Within PBEsol, Sn2MgP2 (R-3m) is found to have a formation enthalpy of -0.3 eV atom⁻¹. Within TM, GaAlLi2SSe3 (P1) (remark: doubtful: it includes the strain energy of another functional's geometry) is found to have a formation enthalpy of -1.0 eV atom⁻¹. Cu3V (P63/mmc) was studied in rev-vdW-DF2 (remark: not the ground state; doubtful: it includes the strain energy of another functional's geometry), where its formation enthalpy equals 0.2 eV atom⁻¹. Zn3CuS4 (P-43m) was studied in PBEsol, where its mean density of states in a window of roughly ±0.2 eV centred on E_F equals 0.566 states/eV per atom. Al2Ga5P3Sb4 (R3m) was studied in PBEsol, where its average volume per atom equals 25 A^3/atom. Within MS-B86bl, Nb2Cr4Mo3 (P-3m1) is found to have a mean density of states in a window of roughly ±0.2 eV centred on E_F of 0.528 states/eV per atom. CoNi3GeSi3 (R3) was studied in r2SCAN+rVV10, where its average volume per atom equals 11 A^3/atom. Within GFN1-xTB (tight binding), In5AlP5Bi (P3m1) is found to have an elastic constant C44 of 17.01 GPa, a Poisson's ratio (Hill) of 0.342, an isotropic aggregate V_P of 4.259 km/s, an isotropic aggregate V_S of 2.085 km/s and an elastic Debye temperature θ_D of 230.6 K. Within vdW-DF2, As2Se3 (C2/m) (under uniaxial strain of -1% in the [010] direction) is found to have a computed electronic band gap of 0.6 eV. In the lab, unstrained As2Se3 (amorphous) shows an optical gap of 1.8 eV (bulk glass). Within PET-OMAD-S (machine-learned potential), LiSrAs (P63/mmc) is found to have an average volume per atom of 23 A^3/atom. Measurements on LiSrAs (Pnma) find a volume of 23.13 Å³/atom (295 K, diffraction). MoZr4N4 (I4/m) was studied in PET-OMAD-S (machine-learned potential), where its formation enthalpy equals -1.6 eV atom⁻¹. Within LAK, H4SnNI3 (R3) is found to have a computed E_g^dir of 2.484 eV. Al4Cu3La2Mg (P-4m2) ((100) biaxial strain, ε = -2.4%) was studied in HSE06, where its mean density of states in a window of roughly ±0.2 eV centred on E_F equals 0.472 states/eV per atom. Within WC, Ti2Ir2Co2ZnAl (P-4m2) is found to have a mean density of states in a window of roughly ±0.2 eV centred on E_F of 0.396 states/eV per atom, an electron spin polarization in an energy window around E_F of 79.73 % and a maximum local spin moment of 0.595 Bohr magnetons. Within RS-DDH, NbLi3O4 (P2/c) is found to have a computed electronic band gap of 6.3 eV. RhTa5 (Cmmm) (under uniaxial strain of +3% in the [100] direction) was studied in LDA (remark: doubtful: the average over energy may be far from the value at the Fermi level itself, and can even change the other way), where its mean density of states in a window of roughly ±0.2 eV centred on E_F equals 0.712 states/eV per atom. AlBNP (C2/m) was studied in r2SCAN+rVV10, where its B_0 equals 122 GPa. B4NP2As (P3m1) (at p = 7.5 GPa) was studied in r²SCAN, where its lattice constant a equals 3.071 Å, its c-axis lattice parameter equals 10.16 Å, its ρ equals 3.884 g/cm3, its avg. NN distance r_NN equals 1.815 Å, its shortest P–neighbor distance in the first coordination shell equals 1.893 Å and its longest P bond length in the first coordination shell equals 1.950 Å. Within HSE03, ordered ZrTe0.5Se0.5 (P-6m2) is found to have a computed electronic band gap of 0.0 eV. Within SOGGA, AgNi4 (I4/m) is found to have a mean density of states in a window of roughly ±0.2 eV centred on E_F of 1.577 states/eV per atom, an electron spin polarization in an energy window around E_F of -75.92 % and a maximum local spin moment of 0.563 Bohr magnetons. BiTeF (P3m1) was studied in rev-vdW-DF2, where its average volume per atom equals 25 A^3/atom. Within MS2, Sc2RuFeO6 (P4/mmm) (remark: doubtful: the run may have ended in a false, metastable or unconverged electronic or spin state) is found to have a net magnetization of 0.2 μB per atom. Within rev-vdW-DF2, SnTa2Te4 (Imm2) (remark: doubtful: it includes the strain energy of another functional's geometry) is found to have a formation enthalpy of -0.2 eV atom⁻¹. TiCaBr5 (C2/c) was studied in vdW-DF2, where its net magnetization equals 0.1 μB per atom.